Computed values

crystal & symmetry & system & method & volume [A^3/atom] & experimental value \\
\hline
Ti$_{3}$S$_{2}$Se$_{4}$ & No. 156 & -1% (0001) biaxial strain & optB88-vdW & 21.4 & - \\
PtTi & No. 63 & - & PBEsol & 15.5 & PtTi (Pm-3m): volume 16.26 Å³/atom (diffraction) \\
ZnCuAu$_{2}$ & No. 123 & - & SOGGA & 14.5 & - \\
AlTa$_{2}$ & No. 139 & - & HSEsol+SOC & 17.0 & - \\